compound, symmetry, theory, net moment [μB per atom], lab value
FeNi, Pnma, r²SCAN, 1.79, "Fe0.5Ni0.5 (alloy, Fm-3m): saturation moment per atom 1.69 μB (experimental value quoted from Swartzendruber et al.)"
FeNi₅Pd₁₂, "Cmmm, no. 65", r²SCAN, 0.67, -
FeNaO₈Se₂, "C2/m, no. 12", r2SCAN+U, 0.00, -
MnS, Amm2, r²SCAN, 0.00, -
KMnS₃Th, "Cmcm, no. 63", r2SCAN+rVV10, 0.67, -
HfNiPtRh, "Pmmm, no. 47", r²SCAN, 0.16, -
BrCeClH, "P6̄m2, no. 187", r2SCAN+rVV10, 0.00, -
FeMo₅W₆, "P1̄, no. 2", r²SCAN, 0.00, -
AgBr₈Li₂Pu, "P1̄, no. 2", r2SCAN+U, 0.00, -
Co₃In₂Mg, "P4/mmm, no. 123", r²SCAN, 0.00, -
EuIn₆Sc, "P4/mmm, no. 123", r²SCAN, 0.00, -
Li3Pb2NpSe6, C2/m, r2SCAN+rVV10, 0.00, -
CrPd₃S₄, "P4̄3m, no. 215", r²SCAN, 0.00, -
As₂LaO₂Pd₂Pu, "P4mm, no. 99", r²SCAN, 0.00, -
CrLi₂S₄Zr, "P2/m, no. 10", r²SCAN, 0.45, -
Ca₂O₆RhZn, "P2₁/c, no. 14", r²SCAN, 0.00, -